First-principles data

rhombohedral Al<sub>2</sub>B<sub>3</sub>P<sub>4</sub>As [R3m, no. 160] by PET-OMAD-S (machine-learned potential) => lowest optical phonon at the zone centre (negative if imaginary) 68.12 cm⁻¹
rhombohedral B<sub>7</sub>P<sub>2</sub>As<sub>3</sub>Sb<sub>2</sub> [R3m, no. 160], under biaxial strain of +3.6% in the (11-20) plane by PET-MAD-S 1.6 (machine-learned potential) (remark: without LO-TO splitting) => highest zone-center phonon 718 cm⁻¹
tetragonal CSi<sub>2</sub> [I-4m2, no. 119] by r2SCAN (remark: without LO-TO splitting) => highest zone-center phonon 732 cm⁻¹
rhombohedral ZnAlInTiO<sub>6</sub> [R3, no. 146] by LDA+U => bulk modulus 204 GPa
tetragonal V<sub>2</sub>IrCu [P4/mmm, no. 123] by r2SCAN => volume 13.2 Å³ per atom
chalcostibite CuSbS2 [Pnma] by LDA => calculated smallest direct gap 0.642 eV; vs measured: smallest direct gap 1.41 eV (orthorhombic chalcostibite, powder, UV-VIS-NIR diffuse reflectance)
rhombohedral GdAlO<sub>3</sub> (gadolinium aluminate) [R-3c, no. 167] by SevenNet-0 (machine-learned potential) => volume 10.6 Å³ per atom; vs measured: GdAlO3 (Pnma): volume 10.38 Å³/atom (295 K, diffraction)
rhombohedral Ta<sub>2</sub>IrCo<sub>3</sub> [R-3m, no. 166] by HISS => calculated band gap 0.00 eV
PtPd3 [Cmmm] by HSE06 => calculated band gap 0.00 eV
rhombohedral Al<sub>4</sub>SiGe<sub>3</sub>O<sub>14</sub> [R-3m, no. 166] by LDA => hole mass (harmonic mean over directions) 1.117 m_e
trigonal MoCdInF<sub>6</sub> [P312, no. 149] by HSE06 => lowest optical phonon at the zone centre (negative if imaginary) 49.51 cm⁻¹
trigonal CdMg<sub>7</sub>S<sub>5</sub>Se<sub>3</sub> [P3m1, no. 156] by r2SCAN => formation energy -1.48 eV per atom
orthorhombic YSc<sub>2</sub>GaN<sub>4</sub> [Cmmm, no. 65] by optB86b-vdW => calculated band gap 0.50 eV
tetragonal ordered Cd<sub>0.25</sub>Zn<sub>0.75</sub>Se [P-4m2, no. 115], under biaxial strain of +0.75% in the (110) plane by PBEsol => volume 23.8 Å³ per atom
triclinic SbAs<sub>3</sub>N<sub>4</sub>O<sub>4</sub> [P1, no. 1] by PBEsol => longitudinal speed of sound in a polycrystal 3.919 km/s, transverse speed of sound in a polycrystal 2.263 km/s, elastic Debye temperature 295.8 K
CaMg2Cd2 [I4/mmm], on the lattice of CaMg2Zn2 by HSE06 => density of states within about 0.2 eV of the Fermi level 0.451 states/eV per atom